| compound | space group | system | method | remark | calculated direct band gap [eV] | lab value |
|---|---|---|---|---|---|---|
| GaRhLi2O4 | P-3m1 | - | GW (G0W0 from PBE) | - | 1.617 | - |
| TaNbO5 | Pm | at 12 GPa | GW (G0W0 from PBEsol) | - | 4.782 | - |
| geikielite (MgTiO3) | R-3 | - | GGA-PBEsol | - | 3.610 | band gap 3.7 eV (298 K) |
| In2GaAlSb4 | P-42m | - | B3LYP | doubtful: the run may have ended in a false, metastable or unconverged electronic or spin state | 0.416 | - |
| zincblende AlP | - | biaxially strained by +1.6% in the (110) plane | PBE0 | - | 4.388 | unstrained AlP (zincblende, F-43m): smallest direct gap 3.62 eV (300 K, excitonic gap, photoluminescence) |
| AlKSTe | Pmm2 | - | SCAN | - | 0.698 | - |
| In2SiGeO7 | Cm | - | GGA-PBEsol | - | 2.472 | - |
| SnPbI6 | - | isolated sheet, isotropic in-plane strain of +2.4% | HSE06+D3(BJ) | - | 1.857 | - |
| InP | R-3m | - | HSE06@PBE | - | 1.156 | InP (F-43m): band gap 1.34 eV (298 K) |
| Bi4S3Te3 | Cm | biaxially strained by +2.4% in the (100) plane | PBE+D3(BJ) | - | 0.360 | unstrained Bi2Te1.5S1.5 (alloy, R-3m): band gap 0.2 eV (ARPES at 10-80 K) |
| GaAlAsSb | R3m | +1.5% uniaxial strain along [0001], other dimensions held | PBE+D3 | - | 0.320 | - |
| Hf3Si3N8 | P-6 | - | HSE06@PBE | - | 3.423 | - |
| MoSSe | - | isolated sheet, uniaxially strained by +1.2% along a shortest lattice vector | HSE | - | 1.975 | - |
| beta-quartz GeO2 | - | - | RPBE | - | 3.439 | GeO2 (rutile, P42/mnm): band gap 4.68 eV (10 K, optical absorption) |
| SnTiPb2O6 | P4mm | - | GW (G0W0 from PBE) | - | 3.349 | - |
| TiHf2ZrO8 | C222 | - | HSE | - | 4.500 | - |
| SnSi5Ge6 | P-4m2 | [110], [001] shear strain component = +1.12% | HSE06@PBE | - | 0.843 | - |
| TiBaO3 | Pm-3m | same cell size and shape as SrTiO3 | GGA-PBEsol | - | 1.903 | unstrained TiBaO3 (Pm-3m): band gap 3.41 eV (thermal gap from high-temperature equilibrium conductivity (above 600 C), conductivity minimum vs PO2) |
| CsH2SbO4 | P21 | - | PBE+D3 | - | 2.870 | - |
| MgSeO4 | Cmcm | - | PBEsol+D3 | - | 2.987 | - |
| Pb3STe2 | I4/mmm | - | HSE06@PBE | - | 0.448 | - |
| ZrMg4N4 | P-43m | biaxially strained by +1.5% in the (001) plane | PBE0@PBE | - | 4.394 | - |
| CaZrO3 | I4/mcm | - | HSE06@PBE | - | 5.663 | - |
| HfGeO4 | Pmn21 | - | GGA-PBE | - | 2.173 | - |
| MoWTe4 | P-6m2 | [1-100], [0001] shear strain component = +1.2% | GLLB-SC | - | 1.229 | - |
| SnSi5N8 | Pm | same cell size and shape as GeSi5N8 | HSE06@PBE | - | 4.894 | - |
| α-Al2O3 | R-3c | at 15 GPa | GW (G0W0 from PBE) | - | 9.616 | Al2O3 (sapphire, R-3c) at ambient pressure: band gap 9.0 eV (300 K) |
| GeSi2 | P3m1 | - | HSEsol | - | 1.891 | - |
| TiMg2GeO6 | R3 | - | GW (G0W0 from PBEsol) | - | 5.458 | - |
| ZnSnMg2O4 | I4mm | under an applied pressure of 6 GPa | HSE | - | 3.621 | - |
| ilmenite-type ZnSiO3 | R-3 | uniaxially strained by -1.5% along [1-100] | GGA-PBE | - | 3.795 | - |
| Ge2SiN4 | Cc | uniaxially strained by -2% along [010] | LDA | - | 2.872 | - |